Calculated properties

When W$_{3}$Ti (P2/m) is calculated with LDA, the lattice parameter a is 2.727 Å, the unit-cell edge length b is 4.396 Å, the c-axis lattice parameter is 5.153 Å, the ρ is 16.38 g/cm^3, the average nearest-neighbor distance ⟨d$_{NN}$⟩ is 2.676 Å and the lattice angle β of the conventional cell is 100.4 deg. When NiCo$_{4}$Fe (P3m1) ((0001) plane strained biaxially by +0.5%) is calculated with PBEsol, the lattice parameter a is 2.477 Å, the c-axis lattice parameter is 12.03 Å, the ρ is 9.096 g/cm^3, the average nearest-neighbor distance ⟨d$_{NN}$⟩ is 2.443 Å, the minimum first-shell coordination distance d$_{min}$ of Co is 2.428 Å and the maximum first-shell bond length around cobalt is 2.515 Å. We ran r²SCAN+D3(BJ) on MnC2O6 (P21/c) (spin polarization neglected) and found that its lattice parameter a is 4.710 Å, its unit-cell edge length b is 6.541 Å, its c-axis lattice parameter is 7.871 Å, its ρ is 2.456 g/cm^3 and its average nearest-neighbor distance ⟨d$_{NN}$⟩ is 1.346 Å. We ran PBE on NbZrN$_{2}$ (P$\bar{6}$m2) ((0001) plane strained biaxially by +1.5%) and found that its lattice parameter a is 3.116 Å, its c-axis lattice parameter is 5.528 Å, its ρ is 7.577 g/cm^3, its average nearest-neighbor distance ⟨d$_{NN}$⟩ is 2.252 Å, its minimum first-shell coordination distance d$_{min}$ of Nb is 2.235 Å and its maximum first-shell bond length around niobium is 2.235 Å. In the lab, Ti2La2O7 (monoclinic layered perovskite, P21) shows a density of 5.78 g/cm³ (theoretical density from unit cell). We ran r2SCAN on orthorhombic Ti$_{2}$La$_{2}$O$_{7}$ (Cmc2$_{1}$) and found that its lattice parameter a is 3.909 Å, its unit-cell edge length b is 25.59 Å, its c-axis lattice parameter is 5.579 Å, its ρ is 5.778 g/cm^3, its average nearest-neighbor distance ⟨d$_{NN}$⟩ is 1.975 Å and its minimum first-shell coordination distance d$_{min}$ of Ti is 1.782 Å. Experimentally, unstrained Ga2O3 (R-3c) has a = 4.981, c = 13.433 Å (295 K, powder X-ray diffraction). Experimentally, unstrained Ga2O3 (alpha, R-3c) has a density of 6.44 g/cm³. When α-Ga2O3 (R-3c) (+1% biaxial strain in the (0001) plane) is calculated with PBEsol, the lattice parameter a is 5.056 Å, the c-axis lattice parameter is 13.36 Å, the ρ is 6.316 g/cm^3, the average nearest-neighbor distance ⟨d$_{NN}$⟩ is 1.942 Å, the minimum first-shell coordination distance d$_{min}$ of O is 1.942 Å and the maximum first-shell bond length around oxygen is 2.089 Å. In the lab, PdTa2S6 (C2/m) shows a = 11.787, b = 3.272, c = 9.971 Å (diffraction, on the paper's own axes). We ran PBE+D3(BJ) on PdTa$_{2}$S$_{6}$ (C2/m) and found that its lattice parameter a is 11.59 Å, its unit-cell edge length b is 3.245 Å, its c-axis lattice parameter is 9.840 Å, its ρ is 6.532 g/cm^3, its average nearest-neighbor distance ⟨d$_{NN}$⟩ is 2.400 Å and its lattice angle β of the conventional cell is 114.8 deg. We ran PBEsol on NbVO$_{4}$ (Pc) ((001) plane strained biaxially by +0.8%) and found that its lattice parameter a is 5.579 Å, its unit-cell edge length b is 4.737 Å, its c-axis lattice parameter is 5.518 Å, its ρ is 5.266 g/cm^3, its average nearest-neighbor distance ⟨d$_{NN}$⟩ is 1.936 Å and its minimum first-shell coordination distance d$_{min}$ of Nb is 1.923 Å. When LaNiGa2 (Cmmm) (at 9 GPa) is calculated with r2SCAN, the lattice parameter a is 4.114 Å, the unit-cell edge length b is 17.19 Å, the c-axis lattice parameter is 4.102 Å, the ρ is 7.719 g/cm^3, the average nearest-neighbor distance ⟨d$_{NN}$⟩ is 2.565 Å and the minimum first-shell coordination distance d$_{min}$ of La is 3.135 Å. We ran PBEsol on Sr$_{6}$CN$_{2}$Te (P4/mmm) (under an applied pressure of 3 GPa) and found that its lattice parameter a is 4.914 Å, its c-axis lattice parameter is 9.917 Å, its ρ is 4.808 g/cm^3, its average nearest-neighbor distance ⟨d$_{NN}$⟩ is 2.654 Å, its minimum first-shell coordination distance d$_{min}$ of Sr is 2.455 Å and its maximum first-shell bond length around strontium is 2.504 Å. We ran PBE+D3(BJ) on GaInSSe (P3m1) ((0001) plane strained biaxially by +1.2%) and found that its lattice parameter a is 3.857 Å, its c-axis lattice parameter is 15.90 Å, its ρ is 4.792 g/cm^3, its average nearest-neighbor distance ⟨d$_{NN}$⟩ is 2.520 Å, its minimum first-shell coordination distance d$_{min}$ of In is 2.529 Å and its maximum first-shell bond length around indium is 2.632 Å. We ran PBE+U on VLaRbO$_{4}$ (P4/nmm) and found that its lattice parameter a is 3.974 Å and its c-axis lattice parameter is 13.42 Å. Measurements on V2CuO6 (triclinic, P-1) find a = 9.168, b = 3.543, c = 6.478 Å (crystal structure determination, on the paper's own axes). We ran PBEsol on V$_{2}$CuO$_{6}$ (P$\bar{1}$) ((010) plane strained biaxially by -1.5%) and found that its lattice parameter a is 3.533 Å, its unit-cell edge length b is 4.863 Å, its c-axis lattice parameter is 6.596 Å, its ρ is 4.156 g/cm^3, its average nearest-neighbor distance ⟨d$_{NN}$⟩ is 1.732 Å and its minimum first-shell coordination distance d$_{min}$ of V is 1.662 Å. When ordered SnS$_{0.5}$Te$_{0.5}$ (P4/mmm) (under an applied pressure of 1 GPa) is calculated with PBE, the lattice parameter a is 4.319 Å, the c-axis lattice parameter is 6.147 Å, the ρ is 5.750 g/cm^3, the average nearest-neighbor distance ⟨d$_{NN}$⟩ is 3.054 Å, the minimum first-shell coordination distance d$_{min}$ of S is 3.054 Å and the maximum first-shell bond length around sulfur is 3.074 Å. When PtHgAs (P4/nmm) (under an applied pressure of 1.5 GPa) is calculated with PBE, the lattice parameter a is 3.891 Å, the c-axis lattice parameter is 7.603 Å, the ρ is 13.58 g/cm^3, the average nearest-neighbor distance ⟨d$_{NN}$⟩ is 2.555 Å and the average Pt-site bond length (first coordination sphere) is 2.457 Å. We ran PBE+D3(BJ) on BiSbTe3 (Cm) and found that its lattice parameter a is 7.506 Å, its unit-cell edge length b is 12.99 Å, its c-axis lattice parameter is 10.32 Å, its ρ is 7.283 g/cm^3, its average nearest-neighbor distance ⟨d$_{NN}$⟩ is 3.044 Å and its lattice angle β of the conventional cell is 104.0 deg.